How well do first-principles methods describe Cu3PSeS3 (Pmn21)?

Band gap
- calculated, an optimally tuned hybrid with spin-orbit coupling: 1.97 eV
- calculated, r2SCAN+rVV10: 1.12 eV
- calculated, DD-r2SCANH with spin-orbit coupling: 1.78 eV
- calculated, HSE06 hybrid DFT: 1.89 eV
- expt.: 2.06 eV (photoelectrochemical analysis)